Calculated properties

Within HSE06@PBE, Sn₂GeSeTe₂ in #156 is found to have a calculated E_gap of 0.54 eV. Within r²SCAN, Sc₂InN₃(101̄0) surface in #164 (11.3 Å thick) is found to have an electron affinity (EA) of 3.32 eV. Within LDA, InAlO₃ in #155 is found to have a formation energy from the elements of -2.62 eV/atom. body-centered cubic tantalum(110) surface (11.6 Å thick) was studied in PBE, where its WF equals 4.94 eV. In experiments on it, the work function is 4.74 eV (single crystal, (110) face, value recommended in a review of measurements). TiWRh₂(110) surface in #123 (5.9 Å thick) was studied in PBE, where its WF equals 4.33 eV. The (110) surface of rock-salt ZrN in Fm-3m (9.7 Å film) was studied in PBEsol, where its WF equals 2.77 eV. As measured, ZrN (Fm-3m) has a work function of 3.9 eV. Within PBE, molybdenum phosphide(112̄0) surface in #187 (9.6 Å thick) is found to have a DOS within ~0.2 eV of EF of 0.889 states/eV per atom. Within PBEsol, Li₃AgCl₄ in #221 is found to have an average high-frequency dielectric constant of 3.662, an orientationally averaged refractive index in the long-wavelength limit of 1.914 and a ne − no of 0.000.